Computed values

Q: What does GW (G0W0@r²SCAN) give for La2PbI2 (space group No. 166) (-0.5% biaxial strain in the (001) plane)?
A: The calculated E_g is 0.55 eV.

Q: What does RPA@r²SCAN give for Nb3Ti2Mo2 (space group No. 166)?
A: The ΔH_f is -0.03 eV/atom.

Task: estimate the GGA-PBEsol result for FeSbO4 (iron(III) antimonate) (space group No. 109) (remark: doubtful: the gap is so narrow that the bands may be crossed or inverted).
Answer: calculated E_g 0.03 eV

Task: estimate the GGA-PBEsol result for TaNbAs2 (space group No. 44) (+1.2% biaxial strain in the (001) plane).
Answer: lowest q = 0 optical phonon frequency ν_opt (minus sign if imaginary) 131.7 cm^-1

Q: What does PBEsol+D3 give for InAl5P2Bi4 (space group No. 8)?
A: The calculated E_g is 0.00 eV.

Task: estimate the N12 result for chalcopyrite ZnSiAs2 (space group I-42d) (+3.6% uniaxial strain along [001]).
Answer: calculated minimum direct energy gap 0.998 eV
In the lab, unstrained ZnSiAs2 (I-42d) shows a smallest direct gap of 2.13 eV (300 K, A transition, electroreflectance).

Q: What does r²SCAN+rVV10 give for Mo2CrTaN4 (space group No. 164)?
A: The ΔH_f is -0.70 eV/atom.

Task: estimate the GGA-PBEsol result for BaSF (space group No. 12).
Answer: calculated E_g 2.40 eV
In experiments on BaSF (C2/m), the band gap is 2.7 eV (optical reflectance).

Q: What does r2SCAN meta-GGA give for Al3Sc2In2N7 (space group No. 139) (+1.5% biaxial strain in the (001) plane, other dimensions held)?
A: The reciprocal of the direction-averaged inverse hole effective mass is 0.595 m0, the energy relative to the unstrained structure is 6.455 meV/atom and the mean in-plane normal stress in the tension-positive convention is 6.604 GPa.

Task: estimate the HSE06+D3 result for CS2 (carbon disulphide) (space group No. 62).
Answer: volumetric mass density 1.415 g/cm^3, mean nearest-neighbour (NN) spacing 1.542 Å, lattice parameter along the a axis 8.964 Å, lattice parameter b 6.862 Å, cell length c 5.808 Å and average first-shell bond length around the S site 1.542 Å
Measurements on CS2 (phase not stated) find a density of 1.5539 g/cm³ (157.5 K).

Q: What does r²SCAN+D3(BJ) give for TiTa2S2Se4 (space group No. 156)?
A: The reflectance at 589 nm is 25.79 %, the RI at 589 nm is 2.897, the Im(ñ) at 589 nm is 0.654, the RI at 193 nm is 1.823 and the Im(ñ) at 193 nm is 2.124.

Task: estimate the r²SCAN+D3(BJ) result for TaSe2 (tantalum(IV) selenide) (space group No. 42) (-1% biaxial strain in the (010) plane).
Answer: density of states N(E) averaged over approximately E_F ± 0.2 eV 0.760 states/eV per atom, average band velocity magnitude at E_F 2.755 10⁵ m/s, energy relative to the unstrained structure 3.151 meV/atom and mean in-plane normal stress in the tension-positive convention -2.300 GPa

Task: estimate the HSE06 hybrid DFT result for Cr2ZnN (space group No. 194).
Answer: calculated E_g 0.00 eV

Task: estimate the MACE-MPA-0 (machine-learned potential) result for Sr3Ni2O5 (space group Immm).
Answer: V/N 14.5 A^3/atom

Q: What does HSE06 hybrid DFT give for TaZnGa2 (space group No. 123) (on the lattice of TaZnAl2)?
A: The calculated E_g is 0.00 eV.

Q: What does revTPSS give for Ni3Au2Zn3 (space group P-4m2) (+1.5% uniaxial strain along [001])?
A: The V/N is 12.8 A^3/atom.